| Crystal | Space group | System | Functional | Remark | Result | experiment |
|---|---|---|---|---|---|---|
| InSe2 | C2/m | - | HSE06+D3 | - | a-axis lattice constant 7.297 Å; b-axis length 3.905 Å; c 11.16 Å; D_calc 5.733 g/cc; average nearest-neighbour interatomic distance 2.542 Å; interaxial angle β in the conventional cell 96.33 degrees | - |
| Sc2BiSe | R-3m | Ta(Sc), 1 in 14 | r2SCAN | - | substitution energy E_sub 3.33 eV | - |
| L12 AgCu3(111) surface | Pm-3m | 4.3 Å film | HSE06 | doubtful: it includes the strain energy of another functional's geometry | γ_surf 1.07 J/m² | - |
| FeCo3Ni8(10-10) surface | P-31m | 3.7 Å film | PBEsol+SOC | - | electron work function 4.62 eV | - |
| Tm2Au2In | P4/mbm | - | LDA | - | magnetic moment 0.51 Bohr magnetons per atom | - |
| Rb3Cd2Cl7 | I4/mmm | - | r²SCAN+D4 | - | formation energy from the elements -1.87 eV/atom | - |
| Ru3RhPt2 | P3m1 | - | PBEsol | - | K0 311 GPa | - |
| IrPTe(001) surface | P213 | 15.1 Å film | LDA | - | ionization potential 5.17 eV | - |
| beta1-trinickel silicide | - | Ru(Si), 1 in 8 | optB88-vdW | - | mean density of states in a window of roughly ±0.4 eV centred on EF 0.842 states/eV per atom; spin polarisation near the Fermi level -4.29 %; net spin magnetisation per cell 2.504 Bohr magnetons; maximum local spin moment 0.939 Bohr magnetons | - |
| Cu2CdSiS4 | Pmn21 | Co substituting for Cd, 1 in 4 | HSE06 | - | a-axis lattice constant 7.565 Å; b-axis length 6.498 Å; c 6.238 Å; average bond length at the dopant site (4 nearest neighbors) 2.371 Å; volumetric strain based on volume per atom -1.667 % | - |
| YRu4P2 | P42/mnm | (001) surface, 3.7 Å film | PBEsol | - | γ_surf 2.35 J/m² | - |
| AgCuZn2(100) surface | I-4m2 | 9.3 Å film | r2SCAN | - | average nearest-neighbour interatomic distance 2.608 Å; film thickness t from the outermost nuclear positions 7.622 Å; separation of the closest pair of atoms 2.514 Å | - |
| TiCo | - | slab cut parallel to the (001) plane, about 8 Å thick | HSE06 | - | mean density of states in a window of roughly ±0.2 eV centred on EF 0.380 states/eV per atom | - |
| Bi2Sb2STe5 | Cm | Se substituting for Te (site 5 of 5), 1 in 15 | r²SCAN+D3(BJ) | - | a-axis lattice constant 7.390 Å; b-axis length 4.264 Å; c 20.38 Å; average bond length at the dopant site (3 nearest neighbors) 2.804 Å; volumetric strain based on volume per atom -0.904 % | - |
| zirconium tetrafluoride | - | neutral Va(F) in a sheet, 40-atom cell, Zr-rich | PET-OMat-S (machine-learned potential) | - | E_form 0.11 eV | - |
| HfTaGe | I4/mmm | (100) surface, 7.7 Å film | HISS | - | mean density of states in a window of roughly ±0.2 eV centred on EF 0.648 states/eV per atom | - |
| MgV2O4 | I41/amd | Ag(Mg), 1 in 4 | HSE06 | not the ground state | mean density of states in a window of roughly ±0.4 eV centred on EF 0.068 states/eV per atom; spin polarisation near the Fermi level 100 %; net spin magnetisation per cell 15 Bohr magnetons; maximum local spin moment 1.659 Bohr magnetons | - |
| Ba2MoO4(001) surface | I4/mmm | 13.5 Å film | OFR2 | - | mean density of states in a window of roughly ±0.2 eV centred on EF 0.494 states/eV per atom | - |
| YCuO3(100) surface | Pnma | 6.2 Å film | HSE06 | - | average nearest-neighbour interatomic distance 1.891 Å; film thickness t from the outermost nuclear positions 4.834 Å; separation of the closest pair of atoms 1.798 Å | - |
| Mg2Sn2P3As | C2 | Au substituting for Mg, 1 in 12 | TM | - | calculated width of the largest electronic gap close to EF 0.940 eV; calculated energy gap between occupied and unoccupied states 0.000 eV | - |
| Ba8Pd4Te3S | C2/m | - | r2SCAN | - | hole eff. mass (directional harmonic avg.) 0.327 mₑ; energy of mixing ΔE_mix (reference states: Ba2PdS and Ba2PdTe, both in space group Imma) 23.64 meV per atom | - |
| FrRb3Se2 | P-4m2 | neutral Rb vacancy (site 3 of 3), 24-atom cell, from the pure elements | PBEsol | - | E_form 2.56 eV | - |
| GdTe2 | P4/nmm | - | HISS | - | spin polarisation near the Fermi level 13.12 %; maximum local spin moment 7.086 Bohr magnetons | - |
| cobalt ditelluride(110) surface | C2/m | 10.0 Å film | r²SCAN+rVV10 | - | γ_surf 1.00 J/m² | - |
| lanthanum niobate(010) surface | Cmc21 | 14.6 Å film | r²SCAN+D3(BJ) | - | calculated minimum vertical band gap 3.390 eV | bulk LaNbO4 (monoclinic fergusonite, C2/c): band gap = 4.35 eV (powder, UV-vis diffuse reflectance) |
| Sr2Cu | Pnma | Ba substituting for Sr (site 1 of 2), 1 in 16 | r2SCAN | - | a-axis lattice constant 6.965 Å; b-axis length 4.325 Å; c 15.68 Å; average bond length at the dopant site (3 nearest neighbors) 3.265 Å; volumetric strain based on volume per atom 1.194 % | - |
| Ti4Co7Ge6 | Im-3m | Ni(Ti), 12.5% Ni | r²SCAN+SOC | - | mean density of states in a window of roughly ±0.4 eV centred on EF 0.576 states/eV per atom | - |
| ZrSe2Br2 | P-1 | two-dimensional crystal, 1 layer | r²SCAN+D3(BJ) | - | E_vac − E_CBM 4.38 eV | - |
| Ti3Cu4Ge2(10-10) surface | P-62m | 21.2 Å film | r2SCAN | - | mean density of states in a window of roughly ±0.2 eV centred on EF 0.517 states/eV per atom | - |
| SrHgAs2O7 | P-1 | Ag(Hg), 1 in 4 | r2SCAN | - | net spin magnetisation per cell 1 Bohr magnetons; maximum local spin moment 0.502 Bohr magnetons | - |
| Hf4TiZn5 | P4/mmm | (110) surface, 9.1 Å film | HISS+SOC | - | calculated energy gap 0.00 eV | - |
| tetragonal strontium hafnate | - | Rb(Sr), 1 in 8 | HSE06 | doubtful: it includes the strain energy of another functional's geometry | substitution energy E_sub 5.70 eV | - |